Relaxed structures from a DFT study of Co on As's site in As2Te3 (C2/m)

They can include metastable forms and reference structures, such as a clean host or a free molecule. Learned potentials proposed many of the starting structures, and made any amorphous part.

A periodic cell (As19CoTe30, charge -2, atomic moments summing to 1.7 μB), relaxed in r2SCAN+rVV10:
50
Lattice="-0.8559 0 9.9521 7.3066 -10.0542 0.0239 7.3066 10.0542 0.0239" pbc="T T T"
Te 5.337 -1.906 0.191
Te 5.384 1.936 0.247
Te 5.373 -6.012 0.353
Te 5.398 6.029 0.385
Te 12.682 -0.005 0.48
As 10.155 -4.032 1.413
As 2.89 -1.981 1.399
As 10.15 -0.009 1.435
As 2.91 2.004 1.384
As 10.114 4.029 1.436
Te 7.464 -4.084 2.738
Te 7.381 -0.011 2.656
Te 7.527 -8.03 2.84
Te 7.488 4.078 2.789
Te 7.555 8.026 2.942
Te 3.81 -4.066 3.374
Te 10.879 -1.991 3.416
Te 3.76 0.011 3.353
Te 10.891 1.964 3.397
Te 3.751 4.059 3.385
As 8.383 -2.023 4.157
As 8.394 2.015 4.169
As 8.618 -6.11 4.342
As 1.299 0.024 4.287
As 8.736 6.145 4.461
As 5.067 -2.071 5.547
As 5.129 2.094 5.588
As 5.299 -6.068 5.79
As 5.366 6.069 5.815
As 12.673 -0.001 5.874
Te 2.642 -2.012 6.549
Te 10.189 -3.976 6.609
Te 10.19 -0.011 6.645
Te 2.733 1.971 6.643
Te 10.124 3.937 6.6
Te 6.219 -3.942 7.127
Te 5.792 -0.017 7.197
Te 6.281 3.946 7.176
Te 6.307 -8.052 7.359
Te 6.328 8.056 7.376
Co 3.654 0.053 8.526
As 3.592 -4.041 8.578
As 10.879 -2.021 8.612
As 10.89 1.994 8.64
As 3.644 4.029 8.589
Te 8.398 -6.04 9.612
Te 8.345 -2.032 9.582
Te 1.284 0.001 9.588
Te 8.345 1.999 9.602
Te 8.361 6.038 9.643

A periodic cell (As19CoTe30, charge -1, atomic moments summing to 1 μB), relaxed in r2SCAN+rVV10:
50
Lattice="-0.8559 0 9.9521 7.3066 -10.0542 0.0239 7.3066 10.0542 0.0239" pbc="T T T"
Te 5.308 1.843 0.123
Te 5.467 -1.981 0.338
Te 5.375 5.997 0.342
Te 5.438 -6.069 0.427
Te 12.694 -0.008 0.468
As 10.154 -4.017 1.432
As 2.987 -2.052 1.442
As 10.167 -0.016 1.44
As 2.877 1.957 1.366
As 10.189 3.966 1.399
Te 7.365 -0.034 2.641
Te 7.419 4.045 2.655
Te 7.464 -4.094 2.771
Te 7.532 8.034 2.771
Te 7.543 -8.05 2.898
Te 3.695 -4.069 3.446
Te 10.884 -1.975 3.398
Te 3.744 -0.026 3.413
Te 3.804 4.065 3.404
Te 10.816 2.001 3.481
As 8.302 1.993 4.143
As 8.375 -2.039 4.173
As 1.256 -0.044 4.264
As 8.512 6.039 4.259
As 8.672 -6.133 4.409
As 5.047 2.101 5.506
As 5.207 -2.056 5.644
As 5.238 6.076 5.745
As 5.416 -6.036 5.844
As 12.711 -0.004 5.891
Te 2.646 2.016 6.548
Te 10.063 -3.938 6.614
Te 10.219 0.025 6.627
Te 10.236 4.017 6.631
Te 2.85 -1.874 6.814
Te 6.199 3.985 7.095
Te 6.35 -3.957 7.239
Te 5.808 0.025 7.236
Te 6.305 7.998 7.341
Te 6.379 -8.056 7.389
Co 3.634 -0.056 8.486
As 3.561 4.026 8.531
As 3.688 -4.045 8.619
As 10.888 -2.001 8.595
As 10.943 2.006 8.613
Te 8.361 -1.991 9.615
Te 1.329 -0.034 9.595
Te 8.399 2.038 9.571
Te 8.442 6.039 9.635
Te 8.357 -6.054 9.654

A periodic cell (As19CoTe30, charge -1, atomic moments summing to 2.7 μB), relaxed in r2SCAN+rVV10 with forces of up to 0.13 eV/Å left:
50
Lattice="-0.8559 0 9.9521 7.3066 -10.0542 0.0239 7.3066 10.0542 0.0239" pbc="T T T"
Te 5.409 -1.952 0.254
Te 5.412 1.957 0.257
Te 5.389 -6.065 0.374
Te 12.656 0 0.447
Te 5.391 6.063 0.375
As 10.17 -4.032 1.432
As 2.928 -1.97 1.388
As 10.13 -0.001 1.439
As 2.936 1.977 1.39
As 10.172 4.027 1.44
Te 7.448 -4.099 2.735
Te 7.371 0 2.675
Te 7.455 4.102 2.744
Te 7.528 -8.037 2.826
Te 7.527 8.036 2.835
Te 3.748 -4.054 3.401
Te 10.864 -1.997 3.428
Te 3.736 0.001 3.396
Te 10.865 1.99 3.424
Te 3.74 4.052 3.393
As 8.363 -2.032 4.169
As 1.264 0.001 4.25
As 8.365 2.028 4.171
As 8.594 -6.083 4.327
As 8.604 6.085 4.338
As 5.214 -2.074 5.642
As 5.22 2.066 5.644
As 5.272 -6.053 5.778
As 12.59 -0.001 5.823
As 5.283 6.053 5.781
Te 10.119 -3.989 6.62
Te 2.798 -1.96 6.649
Te 10.112 -0.004 6.626
Te 10.109 3.986 6.625
Te 2.803 1.955 6.651
Te 6.294 -4.003 7.2
Te 6.003 -0.003 7.211
Te 6.298 3.999 7.203
Te 6.285 -8.056 7.292
Te 6.29 8.055 7.294
Co 3.634 0 8.481
As 3.621 -4.049 8.584
As 10.864 -1.988 8.604
As 10.861 1.986 8.598
As 3.624 4.049 8.574
Te 8.399 -6.055 9.629
Te 8.343 -2.022 9.61
Te 1.222 -0.001 9.616
Te 8.341 2.02 9.617
Te 8.397 6.052 9.634

A periodic cell (As19CoTe30, charge +1, atomic moments summing to 2.6 μB), relaxed in r2SCAN+rVV10 with forces of up to 0.13 eV/Å left:
50
Lattice="-0.8559 0 9.9521 7.3066 -10.0542 0.0239 7.3066 10.0542 0.0239" pbc="T T T"
Te 5.328 1.888 0.177
Te 5.36 6.018 0.345
Te 5.421 -6.078 0.401
Te 5.49 -1.984 0.351
Te 12.701 -0.004 0.444
As 10.132 -3.996 1.407
As 10.163 -0.001 1.439
As 2.892 1.999 1.414
As 10.176 3.965 1.405
As 3 -2.037 1.454
Te 7.425 -4.064 2.725
Te 7.373 -0.002 2.651
Te 7.429 4.042 2.68
Te 7.526 8.031 2.746
Te 7.507 -8.046 2.831
Te 3.681 -4.045 3.436
Te 10.852 -1.996 3.422
Te 3.702 -0.003 3.405
Te 3.728 4.053 3.385
Te 10.842 2.001 3.477
As 8.334 -2.02 4.168
As 1.216 -0.028 4.245
As 8.323 2.008 4.169
As 8.575 -6.087 4.328
As 8.491 6.052 4.258
As 5.131 2.111 5.586
As 5.232 -2.065 5.681
As 5.371 -6.036 5.816
As 12.675 -0.001 5.821
As 5.29 6.07 5.77
Te 10.109 -3.964 6.617
Te 10.192 0.009 6.619
Te 2.713 1.989 6.588
Te 10.202 4.026 6.644
Te 2.834 -1.891 6.777
Te 6.337 -3.97 7.236
Te 6.24 3.996 7.172
Te 6.355 -8.066 7.317
Te 5.872 0.031 7.276
Te 6.313 8.036 7.306
Co 3.594 -0.002 8.456
As 3.543 4.085 8.522
As 3.687 -4.074 8.643
As 10.907 -1.976 8.596
As 10.931 1.98 8.586
Te 8.354 -6.044 9.647
Te 8.371 -1.981 9.609
Te 1.304 -0.012 9.602
Te 8.392 2.021 9.589
Te 8.442 6.025 9.657

A periodic cell (As19CoTe30, charge +1, atomic moments summing to 4 μB), relaxed in r2SCAN+rVV10 with forces of up to 0.11 eV/Å left:
50
Lattice="-0.8559 0 9.9521 7.3066 -10.0542 0.0239 7.3066 10.0542 0.0239" pbc="T T T"
Te 5.442 -1.96 0.283
Te 5.431 1.969 0.261
Te 5.395 -6.089 0.377
Te 5.37 6.08 0.366
Te 12.685 -0.008 0.451
As 10.116 -3.99 1.384
As 2.975 -2.027 1.418
As 10.15 0.004 1.441
As 2.974 2.02 1.411
As 10.148 3.992 1.395
Te 7.34 0.008 2.644
Te 7.398 -4.079 2.696
Te 7.411 4.081 2.692
Te 7.525 -8.063 2.822
Te 7.529 8.048 2.818
Te 3.685 -4.046 3.397
Te 10.807 -2.016 3.438
Te 3.738 -0.004 3.402
Te 10.818 2.019 3.443
Te 3.675 4.04 3.378
As 8.284 -2.028 4.155
As 8.294 2.032 4.157
As 8.511 -6.075 4.309
As 1.263 -0.006 4.272
As 8.513 6.06 4.304
As 5.226 -2.058 5.669
As 5.202 2.058 5.651
As 5.358 -6.051 5.813
As 12.674 0.001 5.824
As 5.326 6.053 5.789
Te 10.144 -3.989 6.618
Te 10.174 0.008 6.579
Te 10.173 3.993 6.636
Te 2.811 -1.963 6.692
Te 2.783 1.955 6.667
Te 6.313 -3.991 7.232
Te 6.001 0.009 7.237
Te 6.286 3.994 7.21
Te 6.334 -8.071 7.335
Te 6.317 8.057 7.321
Co 3.626 -0.006 8.531
As 3.638 -4.079 8.568
As 10.897 -1.968 8.59
As 10.909 1.966 8.591
As 3.617 4.085 8.55
Te 8.39 -6.06 9.626
Te 8.354 -1.986 9.595
Te 1.255 -0.01 9.633
Te 8.366 2.001 9.597
Te 8.406 6.053 9.627

A periodic cell (As19CoTe30, charge +1, atomic moments summing to 0.7 μB), relaxed in r2SCAN+rVV10 with forces of up to 0.16 eV/Å left:
50
Lattice="-0.8559 0 9.9521 7.3066 -10.0542 0.0239 7.3066 10.0542 0.0239" pbc="T T T"
Te 5.324 -1.812 0.195
Te 5.325 1.81 0.193
Te 5.414 -5.992 0.384
Te 12.731 -0.001 0.417
Te 5.419 5.994 0.379
As 10.197 -4.011 1.415
As 2.872 -1.975 1.407
As 2.878 1.976 1.412
As 10.191 4.014 1.417
As 10.21 0 1.466
Te 7.456 -8.026 2.742
Te 7.452 -4.03 2.717
Te 7.444 -0.002 2.723
Te 7.447 4.027 2.716
Te 7.451 8.026 2.741
Te 3.678 -4.01 3.422
Te 3.61 -0.005 3.415
Te 3.684 4.006 3.426
Te 10.923 -2.022 3.477
Te 10.921 2.021 3.473
As 8.409 -2.026 4.215
As 1.105 -0.002 4.193
As 8.406 2.022 4.212
As 8.5 -6.074 4.261
As 8.495 6.07 4.258
As 5.252 -2.089 5.638
As 5.256 2.084 5.637
As 5.284 -6.041 5.776
As 12.603 0.004 5.8
As 5.282 6.041 5.773
Te 10.118 -4.027 6.655
Te 2.867 -1.844 6.73
Te 10.151 0.004 6.695
Te 2.87 1.84 6.732
Te 10.118 4.026 6.656
Te 6.301 -3.996 7.218
Te 6.304 3.995 7.214
Te 6.302 -8.038 7.266
Te 5.902 -0.004 7.291
Te 6.299 8.041 7.261
Co 3.628 -0.001 8.425
As 3.604 -4.026 8.562
As 10.938 -2.007 8.605
As 10.94 2.009 8.612
As 3.609 4.026 8.563
Te 1.312 0.001 9.526
Te 8.383 -6.031 9.637
Te 8.377 6.025 9.634
Te 8.408 -2.002 9.657
Te 8.408 1.996 9.657

A periodic cell (As19CoTe30, charge -1, atomic moments summing to 1 μB), relaxed in r2SCAN+rVV10 with forces of up to 0.11 eV/Å left:
50
Lattice="-0.8559 0 9.9521 7.3066 -10.0542 0.0239 7.3066 10.0542 0.0239" pbc="T T T"
Te 5.317 1.877 0.124
Te 5.468 -1.939 0.329
Te 5.375 6.025 0.334
Te 5.444 -6.03 0.411
Te 12.689 0.028 0.447
As 10.144 -3.997 1.439
As 2.974 -2.02 1.415
As 10.16 0.027 1.424
As 2.876 1.971 1.365
As 10.196 4.01 1.389
Te 7.371 0.01 2.636
Te 7.433 4.079 2.649
Te 7.486 -4.056 2.787
Te 7.536 8.069 2.766
Te 7.557 -8.017 2.93
Te 3.71 -4.026 3.429
Te 10.889 -1.94 3.393
Te 3.758 -0.004 3.393
Te 3.834 4.086 3.388
Te 10.83 2.038 3.464
As 8.32 2.027 4.139
As 8.382 -1.991 4.172
As 1.274 -0.022 4.27
As 8.526 6.076 4.251
As 8.722 -6.121 4.437
As 5.021 2.135 5.51
As 5.194 -2.027 5.641
As 5.211 6.107 5.73
As 5.392 -6.014 5.82
As 12.678 0.02 5.861
Te 2.604 2.056 6.54
Te 10.041 -3.905 6.618
Te 10.197 0.057 6.628
Te 10.213 4.057 6.621
Te 2.823 -1.85 6.82
Te 6.176 4.017 7.086
Te 6.325 -3.934 7.224
Te 5.801 0.052 7.217
Te 6.28 8.034 7.317
Te 6.358 -8.035 7.36
Co 3.657 -0.041 8.498
As 3.542 4.068 8.539
As 3.68 -4.014 8.619
As 10.887 -1.97 8.605
As 10.936 2.043 8.593
Te 8.362 -1.967 9.614
Te 1.344 0.002 9.587
Te 8.398 2.079 9.568
Te 8.434 6.067 9.617
Te 8.35 -6.026 9.658

A periodic cell (As39CoTe60, charge -2, atomic moments summing to 1.8 μB), relaxed in r2SCAN+rVV10:
100
Lattice="-14.6132 0 -0.0479 -6.4507 10.0542 -9.9761 -6.4507 -10.0542 -9.9761" pbc="T T T"
Te -14.793 0.014 -19.626
As -17.332 0.02 -18.57
Te -19.941 0.017 -17.106
Te -12.593 -1.987 -16.986
Te -12.609 2.035 -17.01
Te -23.696 0.014 -16.657
Te -16.412 -2.006 -16.639
Te -16.419 2.021 -16.637
As -18.852 -1.999 -15.61
As -18.859 2.043 -15.613
As -11.478 0.033 -15.484
As -11.494 4.002 -15.482
As -11.454 -3.929 -15.42
As -22.357 -2.035 -14.499
As -22.355 2.037 -14.493
As -15.109 -4.039 -14.404
As -15.105 4.026 -14.383
As -15.096 -0.001 -14.343
Te -10.234 -6.058 -13.37
Te -17.537 -4.013 -13.362
Te -10.147 -1.935 -13.371
Te -17.538 4.03 -13.36
Te -17.562 0.004 -13.349
Te -10.133 1.944 -13.334
Te -10.216 6.063 -13.349
Te -14.021 -6.031 -12.876
Te -21.31 -4.024 -12.929
Te -14.022 -2.01 -12.85
Te -21.281 4.017 -12.926
Te -14.015 6.025 -12.867
Te -21.557 -0.004 -12.832
Te -14.019 2.001 -12.84
Co -9.243 0.019 -11.488
As -9.308 -8.05 -11.397
As -16.641 -6.032 -11.41
As -9.271 -3.992 -11.381
As -16.657 -2.017 -11.414
As -16.655 2.01 -11.402
As -9.262 3.98 -11.372
As -16.638 6.01 -11.394
As -9.312 8.019 -11.396
Te -19.198 -2.006 -10.367
Te -11.701 0.01 -10.409
Te -19.196 2.028 -10.353
Te -11.843 -8.028 -10.318
Te -19.177 -6.036 -10.348
Te -11.839 -3.99 -10.342
Te -11.821 4.006 -10.347
Te -19.175 6.048 -10.33
Te -11.841 8.035 -10.315
Te -8.412 -1.901 -9.814
Te -8.403 1.905 -9.79
Te -15.663 -8.031 -9.683
Te -8.333 -5.998 -9.676
Te -15.683 -4.01 -9.681
Te -15.673 0.005 -9.673
Te -15.678 4.018 -9.672
Te -8.318 6.02 -9.663
Te -15.663 8.045 -9.677
As -10.877 -1.943 -8.656
As -10.877 1.969 -8.655
As -18.207 -8.014 -8.585
As -10.867 -5.979 -8.591
As -18.238 -3.985 -8.602
As -18.216 0.021 -8.611
As -18.259 4.028 -8.578
As -10.856 6.017 -8.579
As -18.213 8.06 -8.574
Te -13.479 -5.997 -7.151
Te -6.204 -4.018 -7.086
Te -13.506 -1.989 -7.147
Te -6.233 0.01 -7.143
Te -13.506 2.024 -7.137
Te -6.185 4.055 -7.063
Te -13.465 6.031 -7.149
Te -17.26 -6.014 -6.663
Te -17.318 -1.996 -6.693
Te -9.954 0.003 -6.677
Te -17.316 2 -6.693
Te -17.256 6.027 -6.662
Te -9.944 -4.008 -6.647
Te -9.938 4.02 -6.645
As -12.406 0.017 -5.667
As -12.395 -3.978 -5.646
As -5.155 -1.997 -5.627
As -5.151 2.044 -5.616
As -12.383 4.016 -5.639
As -15.931 -4.014 -4.413
As -8.654 -2.022 -4.399
As -15.927 -0.01 -4.4
As -8.643 2.001 -4.402
As -15.953 4.004 -4.431
Te -11.091 -2.003 -3.386
Te -11.084 2.014 -3.39
Te -3.752 0.003 -3.346
Te -14.848 -2.011 -2.893
Te -7.568 -0.008 -2.883
Te -14.859 2.007 -2.904
As -10.178 -0.011 -1.43
Te -12.713 0.005 -0.339

A periodic cell (As39CoTe60), relaxed in r2SCAN+rVV10:
100
Lattice="-14.6132 0 -0.0479 -6.4507 10.0542 -9.9761 -6.4507 -10.0542 -9.9761" pbc="T T T"
Te -14.828 -0.002 -19.63
As -17.351 -0.001 -18.566
Te -12.67 -2.006 -17.09
Te -19.985 0.001 -17.083
Te -12.676 2.013 -17.099
Te -16.444 -2.018 -16.61
Te -23.756 0.002 -16.639
Te -16.44 2.015 -16.609
As -11.611 -4.031 -15.588
As -18.894 -2.033 -15.605
As -11.588 0.006 -15.577
As -18.889 2.035 -15.605
As -11.625 4.039 -15.602
As -22.378 -2.058 -14.483
As -22.376 2.053 -14.479
As -15.112 -4.035 -14.4
As -15.14 -0.002 -14.381
As -15.119 4.029 -14.406
Te -17.547 -4.026 -13.358
Te -17.551 4.023 -13.36
Te -10.23 -6.011 -13.345
Te -17.574 -0.004 -13.32
Te -10.232 6.008 -13.346
Te -10.106 -1.838 -13.201
Te -10.102 1.835 -13.204
Te -14.008 -6.027 -12.874
Te -21.302 -4.018 -12.922
Te -14.033 -2.003 -12.877
Te -14.035 1.998 -12.88
Te -21.306 4.018 -12.921
Te -14.009 6.02 -12.881
Te -21.623 0 -12.77
Co -9.294 0 -11.542
As -9.323 -8.021 -11.394
As -16.626 -6.035 -11.422
As -9.292 -3.985 -11.403
As -16.608 -2.014 -11.424
As -16.607 2.009 -11.426
As -9.298 3.987 -11.408
As -16.624 6.032 -11.423
As -9.325 8.008 -11.393
Te -11.639 0.001 -10.43
Te -11.853 -8.026 -10.314
Te -19.157 -6.021 -10.34
Te -11.833 -3.998 -10.337
Te -19.159 -2.006 -10.311
Te -19.158 2.01 -10.305
Te -11.838 3.994 -10.339
Te -19.154 6.017 -10.335
Te -11.854 8.022 -10.314
Te -8.436 -1.812 -9.854
Te -8.437 1.816 -9.853
Te -15.665 -8.04 -9.67
Te -8.332 -5.998 -9.65
Te -15.645 -4.023 -9.684
Te -15.625 0.002 -9.688
Te -15.644 4.027 -9.689
Te -8.335 5.996 -9.65
Te -15.663 8.042 -9.672
As -18.201 -8.049 -8.609
As -10.865 -6.003 -8.586
As -18.18 -3.994 -8.62
As -10.878 -1.969 -8.618
As -18.148 0 -8.576
As -10.881 1.974 -8.617
As -18.177 3.993 -8.617
As -10.868 6.005 -8.58
As -18.198 8.049 -8.603
Te -13.499 -6.005 -7.144
Te -6.2 -3.991 -7.125
Te -13.507 -1.996 -7.146
Te -6.174 0.005 -7.082
Te -13.508 2.001 -7.142
Te -6.196 3.996 -7.11
Te -13.502 6.006 -7.145
Te -17.261 -2.019 -6.651
Te -17.315 -6.058 -6.602
Te -9.938 -4.011 -6.646
Te -9.962 0.002 -6.646
Te -17.25 2.018 -6.645
Te -9.938 4.013 -6.646
Te -17.301 6.062 -6.593
As -12.4 -3.994 -5.643
As -5.097 -2.011 -5.582
As -12.419 0 -5.637
As -5.081 2.014 -5.568
As -12.399 3.997 -5.64
As -15.944 -4.017 -4.43
As -8.634 -2.014 -4.402
As -15.93 -0.003 -4.413
As -8.633 2.007 -4.398
As -15.941 4.011 -4.433
Te -11.081 -2.009 -3.386
Te -3.766 -0.003 -3.353
Te -11.082 2.008 -3.383
Te -14.861 -2.021 -2.906
Te -7.555 -0.003 -2.877
Te -14.861 2.012 -2.905
As -10.168 -0.004 -1.442
Te -12.712 -0.006 -0.367

A periodic cell (As19CoTe30, charge -2, atomic moments summing to 1.7 μB), relaxed in r2SCAN+rVV10 with forces of up to 0.11 eV/Å left:
50
Lattice="-0.8559 0 9.9521 7.3066 -10.0542 0.0239 7.3066 10.0542 0.0239" pbc="T T T"
Te 5.396 -1.878 0.214
Te 5.387 1.935 0.216
Te 5.383 -6.01 0.366
Te 5.373 6.065 0.369
Te 12.626 0.028 0.462
As 10.145 -4.025 1.422
As 2.941 -1.947 1.366
As 10.09 0.03 1.426
As 2.935 1.995 1.37
As 10.155 4.079 1.417
Te 7.444 -4.087 2.74
Te 7.336 0.031 2.656
Te 7.445 4.145 2.736
Te 7.517 -8.016 2.82
Te 7.521 8.065 2.808
Te 3.761 -4.033 3.365
Te 10.839 -1.966 3.401
Te 3.71 0.024 3.383
Te 10.841 2.021 3.4
Te 3.76 4.088 3.37
As 8.34 -2.012 4.155
As 1.228 0.022 4.224
As 8.342 2.071 4.154
As 8.626 -6.102 4.333
As 8.626 6.152 4.326
As 5.262 -2.088 5.629
As 5.246 2.149 5.619
As 5.344 -6.065 5.814
As 5.322 6.118 5.807
As 12.637 0.023 5.857
Te 10.14 -3.953 6.597
Te 2.838 -1.928 6.612
Te 10.149 0.028 6.614
Te 2.827 1.981 6.611
Te 10.162 4.008 6.591
Te 6.33 -3.988 7.202
Te 5.907 0.031 7.228
Te 6.314 4.044 7.19
Te 6.308 -8.057 7.355
Te 6.301 8.097 7.351
As 3.64 -3.993 8.541
Co 3.705 0.027 8.453
As 3.627 4.049 8.547
As 10.837 -1.97 8.616
As 10.844 2.022 8.614
Te 1.349 0.027 9.525
Te 8.398 -6.043 9.6
Te 8.307 -1.991 9.589
Te 8.314 2.048 9.586
Te 8.409 6.092 9.594

A periodic cell (As39CoTe60, charge -2, atomic moments summing to 1.8 μB), relaxed in r2SCAN+rVV10:
100
Lattice="-14.6132 0 -0.0479 -6.4507 10.0542 -9.9761 -6.4507 -10.0542 -9.9761" pbc="T T T"
Te -14.827 0.003 -19.653
As -17.37 0.016 -18.6
Te -19.986 0.011 -17.151
Te -12.64 -2.005 -17.031
Te -12.642 2.017 -17.028
Te -16.466 -2.011 -16.658
Te -23.726 -0.002 -16.669
Te -16.466 2.013 -16.655
As -18.909 -2.001 -15.643
As -18.908 2.032 -15.645
As -11.513 -3.964 -15.486
As -11.52 0.005 -15.524
As -11.518 3.986 -15.494
As -22.369 -2.034 -14.498
As -22.378 2.024 -14.507
As -15.154 -4.044 -14.427
As -15.142 -0.009 -14.375
As -15.143 4.02 -14.417
Te -10.26 -6.049 -13.382
Te -17.58 -4.017 -13.38
Te -17.601 0 -13.371
Te -17.574 4.023 -13.38
Te -10.255 6.052 -13.376
Te -10.146 -1.92 -13.344
Te -10.158 1.929 -13.343
Te -14.056 -6.033 -12.898
Te -21.33 -4.027 -12.933
Te -14.062 -2.014 -12.88
Te -14.056 1.994 -12.879
Te -21.316 4.01 -12.945
Te -14.052 6.017 -12.894
Te -21.551 -0.001 -12.845
Co -9.273 -0.003 -11.517
As -9.337 -8.038 -11.418
As -16.674 -6.04 -11.431
As -9.298 -3.982 -11.406
As -16.68 -2.022 -11.436
As -16.68 1.996 -11.431
As -9.295 3.969 -11.402
As -16.669 6.009 -11.43
As -9.339 8.014 -11.41
Te -19.207 -6.045 -10.353
Te -11.866 -3.99 -10.371
Te -19.225 -2.013 -10.377
Te -11.73 0.006 -10.418
Te -19.216 2.026 -10.363
Te -11.855 3.994 -10.379
Te -11.877 -8.026 -10.349
Te -19.202 6.039 -10.348
Te -11.876 8.029 -10.341
Te -8.431 -1.908 -9.818
Te -8.436 1.899 -9.819
Te -15.691 -8.04 -9.703
Te -8.36 -6.013 -9.69
Te -15.711 -4.018 -9.705
Te -15.692 -0.001 -9.698
Te -15.703 4.016 -9.702
Te -8.353 6.021 -9.68
Te -15.692 8.041 -9.703
As -10.901 -1.951 -8.673
As -10.907 1.97 -8.678
As -18.233 -8.03 -8.599
As -10.893 -5.98 -8.622
As -18.267 -3.996 -8.614
As -18.235 0.013 -8.634
As -18.258 4.023 -8.6
As -10.889 6.009 -8.608
As -18.236 8.049 -8.602
Te -13.516 -6.004 -7.185
Te -13.537 -1.995 -7.184
Te -13.536 2.013 -7.178
Te -13.508 6.023 -7.179
Te -6.227 -4.028 -7.094
Te -6.24 0.011 -7.138
Te -6.213 4.048 -7.086
Te -17.286 -6.031 -6.679
Te -9.98 -4.016 -6.667
Te -17.337 -2.005 -6.709
Te -9.987 0.001 -6.7
Te -17.327 1.997 -6.705
Te -9.97 4.024 -6.66
Te -17.285 6.031 -6.672
As -12.436 -3.989 -5.681
As -12.443 0.012 -5.699
As -12.421 4.01 -5.671
As -5.166 -2.011 -5.628
As -5.155 2.035 -5.617
As -15.967 -4.025 -4.44
As -8.687 -2.023 -4.422
As -15.962 -0.012 -4.428
As -8.679 1.999 -4.419
As -15.976 4.005 -4.445
Te -11.124 -2.007 -3.408
Te -3.789 0 -3.369
Te -11.123 2.005 -3.414
Te -14.889 -2.018 -2.924
Te -7.602 -0.012 -2.902
Te -14.89 2.002 -2.927
As -10.213 -0.015 -1.456
Te -12.748 -0.002 -0.36

A periodic cell (As19CoTe30, charge -2, atomic moments summing to 1.9 μB), relaxed in r2SCAN+rVV10:
50
Lattice="-0.8559 0 9.9521 7.3066 -10.0542 0.0239 7.3066 10.0542 0.0239" pbc="T T T"
Te 5.495 -2.019 0.188
Te 5.366 -6.073 0.357
Te 12.627 -0.028 0.38
Te 5.587 1.995 0.372
Te 5.45 6.072 0.352
As 3.038 -1.922 1.302
As 3.055 1.882 1.264
As 10.277 -4.144 1.449
As 10.087 -0.06 1.351
As 10.165 4.059 1.518
Te 7.549 -8.074 2.741
Te 7.487 -4.113 2.738
Te 7.476 4.09 2.743
Te 7.414 -0.07 2.755
Te 7.56 8.065 2.814
Te 3.799 -4.041 3.386
Te 10.936 -2.04 3.372
Te 3.794 -0.017 3.381
Te 10.935 1.957 3.405
Te 3.743 3.988 3.395
As 8.551 -6.12 4.246
As 8.479 -2.092 4.227
As 1.297 -0.003 4.219
As 8.43 2.01 4.173
As 8.659 6.114 4.308
As 5.113 -5.988 5.674
As 12.543 0.045 5.75
As 5.106 6.079 5.66
As 5.638 2.121 5.76
As 4.926 -1.742 6.077
Te 10.062 -0.022 6.568
Te 3.167 1.825 6.636
Te 9.993 3.985 6.641
Te 10.005 -4.077 6.667
Te 2.373 -2.116 6.693
Te 6.225 -8.014 7.207
Te 6.125 -3.962 7.159
Te 6.376 4.224 7.198
Te 6.173 8.052 7.19
Te 6.507 0.181 7.368
Co 4.001 -0.454 8
As 10.81 -2.032 8.511
As 3.557 -4.138 8.608
As 10.847 1.982 8.612
As 3.766 3.902 8.602
Te 1.571 -0.032 9.378
Te 8.513 -6.131 9.572
Te 8.321 -2.071 9.599
Te 8.318 2.038 9.654
Te 8.36 6.033 9.713

A periodic cell (As19CoTe30, charge -2, atomic moments summing to 1.3 μB), relaxed in r2SCAN+rVV10:
50
Lattice="-0.8559 0 9.9521 7.3066 -10.0542 0.0239 7.3066 10.0542 0.0239" pbc="T T T"
Te 5.526 -1.99 0.292
Te 12.61 -0.112 0.327
Te 5.521 1.808 0.279
Te 5.458 5.968 0.342
Te 5.413 -6.082 0.361
As 2.992 1.796 1.222
As 2.99 -2.022 1.318
As 10.079 -0.084 1.32
As 10.25 -4.211 1.415
As 10.101 4.084 1.591
Te 7.457 -8.145 2.574
Te 7.456 -4.183 2.66
Te 7.477 3.949 2.725
Te 7.433 -0.121 2.816
Te 7.488 8.063 2.793
Te 3.738 -0.045 3.338
Te 3.696 3.857 3.314
Te 3.762 -3.991 3.42
Te 10.92 -2.13 3.375
Te 10.988 1.924 3.401
As 8.464 -6.23 4.115
As 8.451 -2.174 4.208
As 1.235 -0.007 4.167
As 8.47 1.981 4.179
As 8.649 6.268 4.417
As 5.006 5.976 5.539
As 5.223 -5.986 5.738
As 12.551 0.017 5.728
As 5.836 2.036 5.84
Te 1.952 -2.165 6.547
As 4.574 -1.427 6.476
Te 9.952 -4.2 6.649
Te 10.08 -0.061 6.566
Te 3.376 1.563 6.723
Te 10.083 3.997 6.663
Te 6.059 -3.757 7.043
Te 6.391 4.242 7.147
Te 6.042 7.936 7.143
Te 6.238 -8.086 7.198
Te 6.651 0.126 7.556
As 10.77 -2.069 8.479
Co 4.275 -0.118 8.518
As 10.848 1.971 8.561
As 3.751 3.912 8.588
As 3.711 -4.164 8.68
Te 1.754 -0.186 9.211
Te 8.486 -6.156 9.519
Te 8.26 -2.129 9.638
Te 8.32 2.04 9.661
Te 8.385 5.96 9.709
